{"formula": "NbVInC", "sg": "P63mc", "case": "(0001) surface", "xc": "DFT (PBEsol)", "surface energy [J/m²]": 1.89}
{"formula": "B2 ScZn", "sg": "Pm-3m", "case": "gap: HSE06, wavelength: 193, period: 100, width: 30, height: 150", "xc": "r²SCAN, with independent particles", "film's refractive index n at 193 nm": 1.37, "film's extinction coefficient k at 193 nm": 2.88}
{"formula": "K2Cr3Te6", "sg": "C2/m", "case": "(10-1) surface", "xc": "r²SCAN+rVV10", "surface energy [J/m²]": 0.44}
{"formula": "Zr4Co2N", "sg": "Fd-3m", "xc": "r2SCAN meta-GGA", "spin polarisation of the current, negative for the minority spin [%]": 0.00, "lowest plasma frequency of any direction [eV]": 1.04, "highest plasma frequency of any direction [eV]": 1.04, "resistivity times mean free path [10⁻¹⁶ Ω m²]": 59.9, "resistivity times mean free path, along the best axis [10⁻¹⁶ Ω m²]": 59.9, "resistivity times mean free path, along the worst axis [10⁻¹⁶ Ω m²]": 59.9}
{"formula": "SrZn2O3", "sg": "Pmn21", "xc": "r²SCANh", "net moment [μB per atom]": 0.00}
{"formula": "PbSnTe2", "sg": "R-3m", "xc": "r²SCAN+rVV10", "lattice thermal conductivity along a at 300 K by the Boltzmann equation in r2SCAN [W/(m K)]": 1.15, "lattice thermal conductivity along b at 300 K by the Boltzmann equation in r2SCAN [W/(m K)]": 1.15, "lattice thermal conductivity along c at 300 K by the Boltzmann equation in r2SCAN [W/(m K)]": 1.11, "free path beyond which half of the heat is carried at 300 K by the Boltzmann equation in r2SCAN [nm]": 3.0, "mean lattice thermal conductivity with one isotope of each element at 300 K by the Boltzmann equation in r2SCAN [W/(m K)]": 1.14, "share of the heat-carrying phonons' scattering that is by four-phonon collisions at 300 K by the Boltzmann equation in r2SCAN [%]": 19.3, "experiment": "Pb0.5Sn0.5Te (alloy, Fm-3m): thermal conductivity 0.77 W/(m K) (295 K, less the electrons' part)"}
{"formula": "Ce5Nb2O12", "sg": "C2/m", "xc": "the free ion's multiplets", "free f ion's effective moment at 300 K [μB]": 2.6}
{"formula": "Ti2Sn3O10", "sg": "Cmm2", "xc": "r²SCAN+rVV10", "electrons' distance to the next band at their edge [eV]": 0.36, "holes' least distance to the next band, among the states near their edge [eV]": 0.14, "hole mass in the lightest direction [mₑ]": 1.65, "hole mass in the heaviest direction [mₑ]": 9.88, "distance from the holes' edge to the other spin's [eV]": 0.00, "holes' distance to the next band at their edge [eV]": 0.29}
{"formula": "Ca3ZnTe4", "sg": "P-43m", "case": "(210) surface", "xc": "r²SCAN+rVV10", "remark": "perhaps lowered by a distortion", "surface energy [J/m²]": 0.48}
{"formula": "Ga2SiO5", "sg": "Pnnm", "case": "temperature: 300", "xc": "r2SCAN meta-GGA", "lattice thermal conductivity along c at 300 K by the Boltzmann equation in r2SCAN [W/(m K)]": 6.03}
{"formula": "Sb2SeS2", "sg": "R-3m", "xc": "HSE06+D3", "calculated least direct gap [eV]": 0.69, "calculated band gap with spin-orbit coupling [eV]": 0.57, "density [g/cm³]": 5.38, "energy above competing phases [meV/atom]": 85, "experiment": "Sb2SeS2 (alloy, Pnma): band gap 1.42 eV (film, optical transmission)"}
{"formula": "Nb2CS MAX phase", "xc": "r²SCAN, harmonic", "top of the phonon spectrum by r2SCAN [cm⁻¹]": 646, "lowest phonon among the waves that double the cell (negative if imaginary) by r2SCAN [cm⁻¹]": 57, "ratio of the lowest phonon gap's upper edge to its lower (1 if there is no gap) by r2SCAN": 1.05, "harmonic heat capacity per volume at 298 K by r2SCAN [MJ/(m³·K)]": 2.466}
{"formula": "HfZr3O8", "sg": "I-42m", "xc": "r2SCAN meta-GGA", "density [g/cm³]": 7.14, "energy above competing phases [meV/atom]": 32, "cohesive energy [eV/atom]": 7.57}
{"formula": "Ti4PN3", "sg": "P63/mmc", "case": "(10-12) surface", "xc": "r2SCAN meta-GGA", "work function [eV]": 3.32}
{"formula": "LiCaAs", "sg": "Pnma", "xc": "r2SCAN meta-GGA", "lattice thermal conductivity in its best direction at 300 K by the Boltzmann equation in r2SCAN [W/(m K)]": 6.21}
{"formula": "Ga2TeSe2", "sg": "I41md", "xc": "r2SCAN meta-GGA", "lattice thermal conductivity in its best direction at 300 K by the Boltzmann equation in r2SCAN [W/(m K)]": 3.04}